Computed values

r2SCAN run on SnSi5Ge6 (#156), bismuth-on-tin substitution (Bi_Sn), substitution level 1/4 finished: lattice parameter along the a axis = 3.982 Å, unit cell dimension c = 19.82 Å, mean distance between the dopant and its 4 nearest neighbours = 2.687 Å, relative variation of the volume per atom = 0.680 %
r2SCAN+rVV10 run on GeBiSbTe4 (#160) finished: lattice parameter along the a axis = 4.296 Å, unit cell dimension c = 41.89 Å
r2SCAN run on layered hexagonal AlN, oxygen-on-nitrogen substitution (O_N), substitution level 1/24 finished: lattice parameter along the a axis = 3.302 Å, unit cell dimension c = 4.134 Å, mean distance between the dopant and its 5 nearest neighbours = 2.031 Å, relative variation of the volume per atom = 0.809 %
r2SCAN run on chalcopyrite MgSiAs2 (#122) finished: lattice parameter along the a axis = 5.911 Å, unit cell dimension c = 10.70 Å [expt.: a = 5.908, c = 10.6 Å]